{"formula": "ZrTiMoPd", "sg": "F-43m", "xc": "PET-MAD-S 1.6 (machine-learned potential)", "formation enthalpy [eV/atom]": -0.38}
{"formula": "Hf7Ir intermetallic", "sg": "I4/mmm", "xc": "SG4", "formation enthalpy [eV/atom]": -0.13}
{"formula": "Ag2SnSSe2", "sg": "Cmc21", "xc": "PBEsol+D3(BJ)", "remark": "doubtful: it includes the strain energy of another functional's geometry", "formation enthalpy [eV/atom]": -0.14}
{"formula": "ZrNb2Si2C5", "sg": "R3m", "xc": "r2SCAN+SOC", "formation enthalpy [eV/atom]": -0.04}
{"formula": "magnesium aluminum bismuth oxide (Mg2AlBiO6)", "sg": "R3", "xc": "r²SCAN", "formation enthalpy [eV/atom]": -2.32}
{"formula": "Pt2CuAl", "sg": "Pmmm", "xc": "r²SCAN", "formation enthalpy [eV/atom]": -0.74}
{"formula": "Cr3Rh intermetallic", "sg": "Pm-3m", "xc": "RPA@r2SCAN", "formation enthalpy [eV/atom]": 0.12}
{"formula": "HgMg4STe4", "sg": "R3m", "xc": "SOGGA", "formation enthalpy [eV/atom]": -0.69}
{"formula": "cadmium mercury zinc sulfide (CdHg2Zn3S6)", "sg": "Pmm2", "xc": "GGA-PBEsol", "formation enthalpy [eV/atom]": -0.57}
{"formula": "WIr intermetallic", "sg": "P4/mmm", "xc": "HSE", "remark": "doubtful: it includes the strain energy of another functional's geometry", "formation enthalpy [eV/atom]": -0.34}
{"formula": "Ga2AlP2Sb", "sg": "Imm2", "xc": "BEEF-vdW", "formation enthalpy [eV/atom]": -0.33}
{"formula": "tantalum vanadium carbide (TaV2C2)", "sg": "R-3m", "xc": "LDA", "formation enthalpy [eV/atom]": -0.55}
{"formula": "Ba2CdSbO6", "sg": "Fm-3m", "xc": "SevenNet-0 (machine-learned potential)", "formation enthalpy [eV/atom]": -1.92}
{"formula": "strontium tin fluoride (SrSnF6)", "sg": "R-3", "xc": "HSE", "formation enthalpy [eV/atom]": -3.15}
{"formula": "La2RuZn3 intermetallic", "sg": "R-3m", "xc": "HSE", "remark": "doubtful: it includes the strain energy of another functional's geometry", "formation enthalpy [eV/atom]": -0.28}
{"formula": "aluminum carbide (Al2C)", "sg": "P-3m1", "xc": "HSE", "formation enthalpy [eV/atom]": -0.06}
{"formula": "Zr3Ti5N4", "sg": "Imm2", "xc": "HSE", "formation enthalpy [eV/atom]": -1.35}
{"formula": "ferroelectric LiNbO3", "sg": "R3c", "measured": "formation enthalpy = -1342 kJ/mol (rhombohedral, powder, 298 K, oxide melt solution calorimetry with thermochemical cycle)", "xc": "GGA-PBEsol", "formation enthalpy [eV/atom]": -2.68}
{"formula": "molybdenum zirconium titanium nitride (MoZr2TiN4)", "sg": "Pmm2", "xc": "r2SCAN+SOC", "remark": "doubtful: it includes the strain energy of another functional's geometry", "formation enthalpy [eV/atom]": -1.49}
{"formula": "Ti2MoRu intermetallic", "sg": "Fm-3m", "xc": "RPA@r2SCAN", "formation enthalpy [eV/atom]": -0.34}
{"formula": "zinc tungsten nitride (Zn3WN4)", "sg": "I-42m", "xc": "r2SCAN+D3(BJ)+SOC", "formation enthalpy [eV/atom]": -0.41}
{"formula": "TiSi3C4", "sg": "Cm", "xc": "optB88-vdW", "remark": "doubtful: it includes the strain energy of another functional's geometry", "formation enthalpy [eV/atom]": -0.19}
{"formula": "Ga3B2NP4", "sg": "R3m", "xc": "HSE", "formation enthalpy [eV/atom]": -0.22}
{"formula": "Mo4SiCN2", "sg": "Pmm2", "xc": "r²SCAN", "formation enthalpy [eV/atom]": -0.16}